First-principles data

When MgCdO2 (Pmmn) is calculated with r2SCANh, the calculated smallest valence-to-conduction band gap at the same k-point is 2.982 eV. When unstrained InN (P63mc) is measured, the volume is 15.39 Å³/atom (diffraction). When wurtzite InN (-2.4% uniaxial strain along [11-20]) is calculated with PBE0, the volume per atom is 15.3 Å^3/atom. When CuIn (P6_3/mmc) (+3% uniaxial strain along [1-100]) is calculated with hybrid DFT (HSE06) (remark: doubtful: the k-mesh, or the interpolation on it, may be too coarse; without LO-TO splitting), the highest Γ-point phonon frequency is 212 cm-1. We ran DFT (PBEsol) on Ti2NbSi2 (P4/mbm) and found that its electronic DOS in a window of about ±0.4 eV centered on the Fermi energy is 0.504 states/eV per atom. We ran PET-OMAD-S (machine-learned potential) on GaAlPBi (P-4m2) and found that its E_f is -0.10 eV per atom. We ran hybrid DFT (HSE06) on ZnTlAlSe3Te (P1) and found that its lowest optical-branch frequency at the BZ center (negative for an imaginary mode) is 58.11 cm-1. We ran PET-OMat-S (machine-learned potential) on Co4Ti3Al (Im-3m) and found that its lowest optical-branch frequency at the BZ center (negative for an imaginary mode) is 155.4 cm-1. When CoAuP (P4/nmm) is calculated with hybrid DFT (HSE06) (remark: doubtful: the cell is unstable against strain in DFT), the stiffness matrix element C11 is 207.1 GPa, the stiffness matrix element C12 is 85.79 GPa, the stiffness matrix element C13 is 140.3 GPa, the stiffness matrix element C33 is 291.8 GPa and the stiffness matrix element C44 is -3.23 GPa. When unstrained BiO2 (C2/c) is measured, the volume is 13.98 Å³/atom (diffraction). We ran DFT (r2SCAN) on BiO2 (C2/c) (+1% uniaxial strain along [001]) and found that its volume per atom is 14.4 Å^3/atom. We ran HISS on Hf2ZrGa3 (Cmmm) and found that its lowest optical-branch frequency at the BZ center (negative for an imaginary mode) is 119.9 cm-1. We ran MS2 on Y2AlSi2 (Immm) (+1% biaxial strain in the (001) plane, other dimensions held) and found that its electronic DOS in a window of about ±0.2 eV centered on the Fermi energy is 0.464 states/eV per atom. We ran DFT (r2SCAN) on HfW2NbSi4 (Pmm2) and found that its E_f is -0.16 eV per atom.